## CuFeCl4, sheet, -0.5% biaxial strain in its plane
PBEsol results
electronic density of states near the Fermi level (within about 0.2 eV): 0.525 states/eV per atom
spin polarisation of the electronic states near the Fermi level: -94.21 %
largest atomic spin magnetic moment: 3.610 μB
strain energy E_s: 0.536 meV/atom
mean in-plane stress (σ_xx + σ_yy)/2 (negative in compression): -0.245 N/m

## Pt5SbSi (space group P4/mmm)
PBEsol results
electronic density of states near the Fermi level (within about 0.2 eV): 0.449 states/eV per atom

## MnPtIn (space group P63/mmc, #194)
r2SCAN results
electronic density of states near the Fermi level (within about 0.2 eV): 0.320 states/eV per atom
spin polarisation of the electronic states near the Fermi level: -7.40 %
largest atomic spin magnetic moment: 4.122 μB

## MgAgAs-type ErNiSb, (001) plane strained biaxially by -2.25%, remaining dimensions unchanged
PBEsol results
remark: doubtful
electronic density of states near the Fermi level (within about 0.2 eV): 1.504 states/eV per atom
spin polarisation of the electronic states near the Fermi level: -83.11 %

## PtNiCu2 (space group R3m, #160)
LAK results
electronic density of states near the Fermi level (within about 0.2 eV): 0.517 states/eV per atom
⟨v_F⟩: 5.145 10⁵ m/s
spin polarisation of the electronic states near the Fermi level: -42.02 %
largest atomic spin magnetic moment: 0.967 μB

## SrSbSe2Br, sheet
PBEsol results
electronic density of states near the Fermi level (within about 0.2 eV): 0.360 states/eV per atom

## Mo2CoNi (space group Pmmm, #47)
r2SCAN+rVV10 results
electronic density of states near the Fermi level (within about 0.2 eV): 0.699 states/eV per atom

## SrRuNO2 (space group P4/mmm, #123)
PBE results
electronic density of states near the Fermi level (within about 0.2 eV): 0.589 states/eV per atom
spin polarisation of the electronic states near the Fermi level: -17.96 %
largest atomic spin magnetic moment: 0.441 μB

## Ge5Sn (space group P3m1, #156)
LDA results
electronic density of states near the Fermi level (within about 0.2 eV): 0.048 states/eV per atom

## Co4Mn3Al (space group Im-3m)
PBE results
electronic density of states near the Fermi level (within about 0.2 eV): 0.565 states/eV per atom
spin polarisation of the electronic states near the Fermi level: 86.87 %
largest atomic spin magnetic moment: 2.625 μB

## MnZnSe2 (space group P-6m2, #187)
LDA results
remark: doubtful
electronic density of states near the Fermi level (within about 0.2 eV): 0.385 states/eV per atom
spin polarisation of the electronic states near the Fermi level: -7.01 %

## gamma′-TaCo3, (110) plane strained biaxially by +1.5%, remaining dimensions unchanged
BLYP results
electronic density of states near the Fermi level (within about 0.2 eV): 1.087 states/eV per atom
⟨v_F⟩: 2.360 10⁵ m/s
strain energy E_s: 8.909 meV/atom
avg. in-plane stress (+ = tension): 7.262 GPa

## AgIn (space group P4/mmm, #123), at the lattice parameters of CuIn
r2SCAN results
electronic density of states near the Fermi level (within about 0.2 eV): 0.290 states/eV per atom
⟨v_F⟩: 11.96 10⁵ m/s

## Sr2TiNbO6 (space group P4/mmm, #123), +2.4% [110] uniaxial strain
LDA+U results
electronic density of states near the Fermi level (within about 0.2 eV): 0.199 states/eV per atom

## GaSb (space group P4/mmm, #123)
PBE results
electronic density of states near the Fermi level (within about 0.2 eV): 0.467 states/eV per atom

## BaSb2 (space group P21/m, #11), uniaxially strained by +3% along [010], zero transverse strain
PBE results
remark: doubtful
electronic density of states near the Fermi level (within about 0.2 eV): 0.173 states/eV per atom

## Pd4SiGe3 (space group I4mm), -2.4% uniaxial strain along [100], other dimensions held
WC results
electronic density of states near the Fermi level (within about 0.2 eV): 0.263 states/eV per atom
strain energy E_s: 7.503 meV/atom
σ (uniaxial, tension positive): -6.937 GPa

## MnS (space group P63/mmc, #194), at 5 gigapascals
PBEsol results
remark: doubtful
electronic density of states near the Fermi level (within about 0.2 eV): 0.269 states/eV per atom

## Cu3Se2 (space group P-421m)
AM05 results
electronic density of states near the Fermi level (within about 0.2 eV): 0.816 states/eV per atom

## CoPt (space group P-6m2, #187), at the lattice parameters of CoCu
LDA results
electronic density of states near the Fermi level (within about 0.2 eV): 0.925 states/eV per atom
⟨v_F⟩: 4.180 10⁵ m/s
spin polarisation of the electronic states near the Fermi level: -54.44 %
largest atomic spin magnetic moment: 1.650 μB
measured: CoPt (P4/mmm): ordered moment = 1.7 μB (for Co, on a powder)

## BaMnAu2 (space group P4/mmm, #123)
PBEsol results
electronic density of states near the Fermi level (within about 0.2 eV): 0.666 states/eV per atom
⟨v_F⟩: 4.815 10⁵ m/s
spin polarisation of the electronic states near the Fermi level: -42.47 %
largest atomic spin magnetic moment: 3.871 μB

## FeBr2, nanosheet
r2SCAN results
electronic density of states near the Fermi level (within about 0.2 eV): 0.873 states/eV per atom
spin polarisation of the electronic states near the Fermi level: -100 %
largest atomic spin magnetic moment: 3.584 μB

## CrB-type ZrNi
LDA results
electronic density of states near the Fermi level (within about 0.2 eV): 0.676 states/eV per atom
⟨v_F⟩: 3.138 10⁵ m/s

## Ca3TiCAs2 (space group P-6m2, #187), at 4 gigapascals
optB88-vdW results
remark: not the ground state
electronic density of states near the Fermi level (within about 0.2 eV): 0.569 states/eV per atom
spin polarisation of the electronic states near the Fermi level: 1.62 %
largest atomic spin magnetic moment: 0.647 μB

## TaNb2C3 (space group Immm, #71), (001) plane strained biaxially by +2%, remaining dimensions unchanged
PBE results
electronic density of states near the Fermi level (within about 0.2 eV): 0.342 states/eV per atom

## NbMoAl4 (space group F222, #22)
PBE results
electronic density of states near the Fermi level (within about 0.2 eV): 0.831 states/eV per atom

## ZnSbAsO (space group P4/nmm, #129), at 3 gigapascals
PBEsol results
electronic density of states near the Fermi level (within about 0.2 eV): 0.131 states/eV per atom

## ZrTiNbN3 (space group Imm2, #44), (001) plane strained biaxially by +1.6%, remaining dimensions unchanged
PBEsol results
electronic density of states near the Fermi level (within about 0.2 eV): 0.422 states/eV per atom

## Cr3TiSi4 (space group R3, #146)
PBEsol results
electronic density of states near the Fermi level (within about 0.2 eV): 0.696 states/eV per atom

## AuGaS2 (space group P3m1, #156), at the lattice parameters of AuInS2
PBE results
electronic density of states near the Fermi level (within about 0.2 eV): 0.259 states/eV per atom
⟨v_F⟩: 3.632 10⁵ m/s

## Ga-II (space group I-43d, #220), -1.6% [111] uniaxial strain
r2SCAN results
electronic density of states near the Fermi level (within about 0.2 eV): 0.369 states/eV per atom
strain energy E_s: -0.157 meV/atom
σ (uniaxial, tension positive): -0.320 GPa

## Mn2Cu3 (space group I4/mmm, #139), uniaxially strained by +1% along [100], zero transverse strain
PBEsol results
electronic density of states near the Fermi level (within about 0.2 eV): 0.620 states/eV per atom
spin polarisation of the electronic states near the Fermi level: -41.17 %
largest atomic spin magnetic moment: 3.474 μB
strain energy E_s: 0.322 meV/atom
σ (uniaxial, tension positive): 1.407 GPa